According to LAK, InGa4N5 in R3m has a calculated lowest direct bandgap of 1.200 eV. In experiments on InGa4N5 (alloy, P63mc), the band gap is 2.66 eV (film, 45 nm, band-edge photoluminescence peak). According to HSE06@PBE, HfSn3O8 in I-42m (pressure: 7.5 GPa) has a calculated lowest direct bandgap of 3.938 eV. At the PBEsol level, Al2BN3 in P3m1 (pressure: 6 GPa) shows a calculated lowest direct bandgap of 4.641 eV. According to PBE0@PBE, Sn2AlTaO6 in P4/mmm has a calculated lowest direct bandgap of 2.922 eV. According to GW (G0W0@PBEsol), tin carbide (SnC) in P6_3mc (-2.4% [1-100] uniaxial strain) has a calculated lowest direct bandgap of 1.344 eV. At the HSE06@PBE level, CdZnSeTe in Pm (+1% (001) biaxial strain) shows a calculated lowest direct bandgap of 1.321 eV. According to rVV10, CuBiO2 in Immm (-1.5% (010) biaxial strain) has a calculated lowest direct bandgap of 0.680 eV. At the mBJ level, Pb7S6Se in C2/m (+2% uniaxial strain along [001], other dimensions held) shows a calculated lowest direct bandgap of 1.201 eV. According to LDA, ZrPbS4 in P3m1 has a calculated lowest direct bandgap of 0.563 eV. At the PBEsol level, HfZrSi2O8 in I-4m2 (-4.5% (110) biaxial strain, out-of-plane dimension fixed) shows a calculated lowest direct bandgap of 5.569 eV. At the HSE06@PBE level, tin monoxide (SnO) in Pmn2_1 (under +1.8% shear between [001] and [100]) shows a calculated lowest direct bandgap of 2.556 eV. In experiments on unstrained SnO (P4/nmm), the smallest direct gap is 2.5 eV. According to optB88-vdW, rock-salt calcium sulfide (+1.5% (001) biaxial strain, out-of-plane dimension fixed) has a calculated lowest direct bandgap of 3.178 eV. In the lab, unstrained CaS (NaCl type, Fm-3m) shows a smallest direct gap of 5.34 eV (single crystal, 2 K, direct gap at X point). At the PBEsol level, HfGeSi2O8 in I-4m2 (-3% (001) biaxial strain) shows a calculated lowest direct bandgap of 1.867 eV. According to HSE06+D3(BJ), Cd2AsI in R3m has a calculated lowest direct bandgap of 0.536 eV. According to optB88-vdW, 2H-CuAlO2 in P63/mmc has a calculated lowest direct bandgap of 2.520 eV. According to HSE06@PBE, InGa2AlO6 in Cm (+1.5% (010) biaxial strain) has a calculated lowest direct bandgap of 3.481 eV. According to RPBE, tetragonal lead titanate (-2% (001) biaxial strain) has a calculated lowest direct bandgap of 2.786 eV. According to WC, MgZn3S4 in P3m1 has a calculated lowest direct bandgap of 2.202 eV. Experiment gives Zn0.75Mg0.25S (alloy, P63mc) a band gap of 3.95 eV (film, 300 K, optical transmission). At the HSE06@PBE level, SnGeSTe in R3m shows a calculated lowest direct bandgap of 0.523 eV. At the GW (G0W0@PBE) level, W2TeO9 in Cmmm shows a calculated lowest direct bandgap of 2.180 eV. At the HSE06@PBE level, monoclinic cesium dihydrogen phosphate in P2_1/m (-1.5% (001) biaxial strain) shows a calculated lowest direct bandgap of 7.059 eV. According to HSE06@PBE, SnGeC2 in Cm (+0.5% biaxial strain in the (001) plane) has a calculated lowest direct bandgap of 2.745 eV. According to r2SCAN, a sheet of HfBr2 has a calculated lowest direct bandgap of 1.085 eV. At the RPBE level, lead bromide iodide (PbIBr) in P4/nmm shows a calculated lowest direct bandgap of 1.885 eV.